## ordered Sc0.5In0.5N [Cm], ε_[100] = -1.2%, uniaxial
PBEsol results
total energy per atom referenced to zero strain: 1.440 meV per atom
longitudinal stress in uniaxial tension (+) or compression (−): -3.132 GPa

## ordered Cd0.5Zn0.5Se0.5Te0.5 [P3m1], biaxially strained by -1% in the (0001) plane
PBE results
total energy per atom referenced to zero strain: 1.427 meV per atom
mean in-plane stress σ∥ (positive = tensile): -0.789 GPa

## Al2GaN3 [P3m1], P3m1 ordered phase, 17% dissimilar pairs
PW91 results
volume: 11 Å^3/atom

## NbV2TiO8 [Pm], biaxially strained by +2% in the (010) plane
PET-OMat-S (machine-learned potential) results
volume: 18 Å^3/atom

## PbGeO4 [Pmn21]
SevenNet-0+D3(BJ) (machine-learned potential) results
volume: 12 Å^3/atom

## CoCrBr4 [Cmmm]
RPBE results
density of states N(E) averaged over approximately EF ± 0.2 eV: 0.781 states/eV per atom
spin polarization P close to the Fermi level: 8.50 %
highest spin magnetic moment among all atomic sites: 3.701 Bohr magnetons

## CoNbSi [P-62m], under +3.38% shear between [0001] and [1-100]
SCAN results
density of states N(E) averaged over approximately EF ± 0.2 eV: 0.703 states/eV per atom

## zinc-blende InP [F-43m], biaxially strained by -1% in the (001) plane
PET-OMat-S+D3(BJ) (machine-learned potential) results
remark: without LO-TO splitting
highest optical phonon frequency at Γ: 302 cm^-1
experiment: InP (F-43m): highest zone-centre phonon 304 cm⁻¹ (at room temperature, by Raman scattering, on a single crystal)